Formula, Space group, System, measured, Method, Remark, Result
VSSe, P3m1, under biaxial strain of +1.6% in the (0001) plane, -, PBE+D3(BJ), -, perpendicular strain ε⊥ along the (0001) normal -1.265 %
wurtzite AlSb, -, +1.5% shear deformation between [1-100] and [0001], "AlSb (F-43m): smallest direct gap 2.22 eV (single crystal, 300 K, p-type, electroreflectance)", B3LYP, -, theoretical minimum direct band gap 2.205 eV
sodium scandium fluoride (NaScF4), P-6, under biaxial strain of +2% in the (11-20) plane, -, PET-OMat-S (machine-learned potential), -, elastic strain energy 3.419 meV per atom; mean in-plane normal stress in the tension-positive convention 2.438 GPa
GeHf5N8, Pm, -, -, DFT-PBEsol, doubtful, conduction-band effective mass 0.45 mₑ
Cd2SeSO8, Amm2, under biaxial strain of -1.6% in the (001) plane, -, DFT-PBE, -, hole eff. mass (directional harmonic avg.) 1.652 mₑ; elastic strain energy 3.232 meV per atom; mean in-plane normal stress in the tension-positive convention -2.014 GPa
Sc2TiGeO7, Cmc21, -, -, SevenNet-l3i5+D3(BJ) (machine-learned potential), without LO-TO splitting, top zone-centre optical mode 874 cm-1
Li16TaNbP8O, R3, under biaxial strain of +0.5% in the (0001) plane, -, DFT-PBEsol, -, elastic strain energy 0.119 meV per atom; mean in-plane normal stress in the tension-positive convention 0.426 GPa
hexagonal BN, -, under biaxial strain of -3% in the (0001) plane, -, DFT (LDA), doubtful, hole eff. mass (directional harmonic avg.) 0.887 mₑ
silver zinc germanide (Ag3Zn3Ge2), Pmm2, under biaxial strain of +2.4% in the (001) plane, -, DFT-r2SCAN, -, DOS near EF (about ±0.2 eV) 0.330 states/eV per atom; elastic strain energy 3.718 meV per atom; mean in-plane normal stress in the tension-positive convention 1.230 GPa
Bi3SbTe6, -, "two-dimensional crystal, uniaxially strained by +2% along a shortest lattice vector, transverse dimensions unchanged", -, HSE06@PBE, -, valence band maximum below the vacuum level 5.6 eV
Li2CuTeS3I, Cm, -, -, rSCAN, doubtful: it includes the strain energy of another functional's geometry, formation energy from the elements -0.7 eV/atom
chalcopyrite CuGaTe2, -, under biaxial strain of -1.6% in the (001) plane, -, PET-OMAD-S (machine-learned potential), without LO-TO splitting, top zone-centre optical mode 208 cm-1
L12 AuTi3, -, -, -, PW91, -, DOS near EF (about ±0.2 eV) 1.673 states/eV per atom; polycrystalline shear modulus in the Voigt-Reuss-Hill approximation 25.42 GPa; Hill-averaged Young's modulus 71.69 GPa; C11 161.3 GPa; C12 118.7 GPa; C44 28.57 GPa
Fe2RuNi2 intermetallic, R-3m, -, -, MACE-MPA-0 (machine-learned potential), -, lowest optical phonon frequency at Γ (imaginary shown as negative) 56.75 cm-1
cubic SnTiO3, Pm-3m, constrained to the PbTiO3 lattice, -, DFT-r2SCAN, -, average nearest-neighbour interatomic distance 2.131 Å; average of the 12 shortest interatomic distances from the Sn site 2.783 Å
Fe6Co5Ni intermetallic, Cmmm, under biaxial strain of -1% in the (100) plane, -, DFT-PBE, -, magnetic moment 2.2 μB per atom
MnCo, R-3m, -2% uniaxial strain along [11-20], -, DFT-PBE, doubtful, magnetic moment 0.3 μB per atom
gallium nitride (GaN), -, "(0001) in-plane biaxial strain of +1.5%, no out-of-plane cell relaxation", -, DFT-PBEsol, -, elastic strain energy 7.094 meV per atom; mean in-plane normal stress in the tension-positive convention 6.632 GPa
alpha-B, -, uniaxially strained by +3% along [1-100], -, DFT-PBEsol, -, average strain perpendicular to the loading direction -0.370 %
orthorhombic perovskite KNbO3, -, +2.25% shear deformation between [100] and [010], "unstrained KNbO3 (orthorhombic perovskite, Amm2): highest zone-centre phonon 600 cm⁻¹ (ceramic, 300 K, Raman)", DFT-PBEsol, without LO-TO splitting, top zone-centre optical mode 576 cm-1
Pt2GeSi, Pmn21, uniaxially strained by -1.5% along [010], -, DFT-PBEsol, -, DOS near EF (about ±0.2 eV) 0.230 states/eV per atom; elastic strain energy 1.767 meV per atom; longitudinal stress in uniaxial tension (+) or compression (−) -2.296 GPa
La2PtAlSn2 intermetallic, Imm2, "(001) in-plane biaxial strain of +2.4%, no out-of-plane cell relaxation", -, DFT-PBE, -, DOS near EF (about ±0.2 eV) 0.707 states/eV per atom; elastic strain energy 13.32 meV per atom; mean in-plane normal stress in the tension-positive convention 3.151 GPa
CuSiSb2, P4/mmm, at 4 gigapascals, -, DFT-PBEsol, -, lattice parameter along the a axis 3.221 Å; c lattice constant 7.189 Å; density ρ 7.460 g/cm^3; average nearest-neighbour interatomic distance 2.875 Å; minimum first-shell distance around Sb 2.848 Å; maximum distance from Sb to its first-shell neighbors 3.419 Å
NiZnIn2 intermetallic, P-3m1, -, -, PET-OMat-S (machine-learned potential), -, lowest optical phonon frequency at Γ (imaginary shown as negative) 94.82 cm-1